At the HSE level, Al₃PtRu₂ in Cmmm (P = 3 GPa) shows a cell volume per atom of 13.2 A^3/atom.

At the SCAN+rVV10 level, anatase (O₂Ti) shows a computed bandgap of 2.52 eV. Experimentally, O2Ti (I41/amd) has an optical gap of 3.2 eV (the edge, not the first allowed direct transition, at room temperature, by optical absorption).

At the MACE-MPA-0 (machine-learned potential) level, AlN₄Y₃ in R3m (remark: without LO-TO splitting) shows a highest Γ-point phonon frequency of 672 cm⁻¹.

According to r²SCAN+D3(BJ), Mg₃S₄Sr in P4/mmm has a cell volume per atom of 20.2 A^3/atom.

At the r²SCAN level, AlAsIn₄Sb₄ in R3m (remark: doubtful) shows a lattice contribution to the c-axis thermal conductivity at 300 K of 8.838 W/(m K).

According to LDA, CuMn₃Ni₄ in Fmm2 has a magnetic moment per atom of 1.40 μ_B/atom.

According to AM05, AlAsGaP in R3m (under uniaxial strain of -1% in the [0001] direction) has a computed bandgap of 1.26 eV.

At the vdW-DF2 level, La₂MnO₄ in I4/mmm (remark: not the ground state) shows a density of states N(E) averaged over approximately EF ± 0.2 eV of 0.411 states/eV per atom, a spin polarization P close to the Fermi level of -75.75 % and a largest local spin magnetic moment μ_spin of 3.778 μ_B.

According to r²SCAN, GaKS₄Sn in I4̄ has a mh* (harmonic average over directions) of 1.250 m0.

At the PET-OMat-S (machine-learned potential) level, B₂NP in P4̄m2 ((001) plane strained biaxially by -1%) shows an E(ε) − E(0) of 2.600 meV atom⁻¹ and a ⟨σ∥⟩ (tension positive) of -4.794 GPa.

At the r²SCAN level, Au₄BaSr in P6/mmm shows a (ρλ)_c of 41.20 10⁻¹⁶ Ω m².

According to GGA-PBEsol, CaO3 in Aea2 has an effective mass of electrons of 1.41 m0.

According to GGA-PBEsol, Mg₂ZnZr₂ in I4/mmm has an incompressibility of 71 GPa.

According to GGA-PBEsol, Sc2InAl2N5 in R3m (remark: doubtful: two programs disagree under PBEsol) has a ne − no of -0.061.

According to optB88-vdW, BiCa₂I in R3̄m has a lowest zone-centre optic mode frequency (negative when imaginary) of 43.57 cm⁻¹.

According to r²SCAN, ILaO₄P₂ in P4/mmm has a theoretical density of 5.134 g/cm^3, a mean nearest-neighbor separation of 2.215 angstrom, a unit-cell edge length a of 3.639 angstrom, a c-axis lattice parameter of 9.567 angstrom and an average distance from the P site to its 4 nearest neighbors of 1.955 angstrom.

According to r²SCAN, Mg4Bi in P-3m1 has a theoretical density of 4.104 g/cm^3, a mean nearest-neighbor separation of 3.159 angstrom, a unit-cell edge length a of 3.361 angstrom, a c-axis lattice parameter of 12.66 angstrom and an average distance from the Mg site to its 12 nearest neighbors of 3.267 angstrom.

At the GW (G0W0@r²SCAN) level, BiNa₂Te₄Y in P2/m ((100) plane strained biaxially by +2%) shows a computed direct gap Eg,dir of 2.219 eV.

At the SCAN level, Ir₃Mg in Imm2 (P = 6 GPa) shows a density of states N(E) averaged over approximately EF ± 0.2 eV of 0.392 states/eV per atom and a Fermi velocity averaged over the Fermi surface of 6.185 10⁵ m/s.

According to MACE-MPA-0 (machine-learned potential), Ag₄InTe₈Y₃ in C2/m (remark: doubtful) has a G_VRH of 6.55 GPa, an aggregate Young's modulus Y (VRH) of 18.30 GPa, a Hill-averaged Poisson ratio of 0.397, a polycrystalline longitudinal elastic wave velocity vl of 2.771 km/s, a transverse acoustic velocity vT in polycrystalline form of 1.147 km/s and an elastic Debye temperature θD of 114.7 K.

According to PBEsol+DMFT, CuNi₂Y₂ in Immm has a long-time d-shell moment in the paramagnet (maximum over sites) of 0.024 μ_B, a largest equal-time local magnetic moment of any d shell of 1.001 μ_B and a mass enhancement m*/m of 1.112.

At the CAM-B3LYP level, Al₂BiP in Pmc2₁ shows a computed bandgap of 3.51 eV.

According to AM05, Ir₅Mo in Cmmm has a density of states N(E) averaged over approximately EF ± 0.2 eV of 0.733 states/eV per atom.

According to r²SCAN, Ag₃BiS₄ in C2/m (lattice fixed to that of Ag₃BiSe₄) has a mean nearest-neighbor separation of 2.635 angstrom and an average distance from the S site to its 6 nearest neighbors of 2.882 angstrom.

At the HSE level, Ga₂V₂Y in I4/mmm (remark: without LO-TO splitting) shows a highest Γ-point phonon frequency of 271 cm⁻¹.

According to GGA-PBEsol, Al₄BGaN₆ in Cm has a mh* (harmonic average over directions) of 0.639 m0, a G_VRH of 131.2 GPa, an aggregate Young's modulus Y (VRH) of 327.5 GPa, a highest Gamma-point phonon wavenumber of the calculated cell of 794.6 cm⁻¹, a GaAl₂N₃–BAl₂N₃ mixing energy (Imm2 endmembers as reference) of 22.53 meV atom⁻¹ and a Hill-averaged Poisson ratio of 0.248.

At the MACE-MPA-0 (machine-learned potential) level, AlB2-type B₂Cr ((112̄0) plane strained biaxially by +1.5%) (remark: without LO-TO splitting) shows a highest Γ-point phonon frequency of 908 cm⁻¹.

According to r²SCAN, Mg₂O₄Si in Fd3̄m has a Tr(κL)/3 at 300 K of 35.73 W/(m K) and an isotropic average of the lattice thermal conductivity tensor at 300 K in the absence of isotopic disorder of 36.98 W/(m K). Experiment gives Mg2O4Si (forsterite, Pnma) a thermal conductivity of 5.06 W/(m K) (293 K).

According to PET-OMAD-S (machine-learned potential), YAlN2 in C2/m has an incompressibility of 130 GPa.

According to r²SCAN, Mg₃S₄Sc in Cmmm has a λ of 0.223 and a conduction-electron mean free path at 300 K of 8.481 nm.

According to GGA-PBEsol, K5InO4 in P2/m has an enthalpy of formation of -1.13 eV atom⁻¹.

According to PET-MAD-S 1.6 (machine-learned potential), Cd3HgZn2Te6 in Cm (+3% biaxial strain in the (100) plane, other dimensions held) has a lowest zone-centre optic mode frequency (negative when imaginary) of 29.59 cm⁻¹.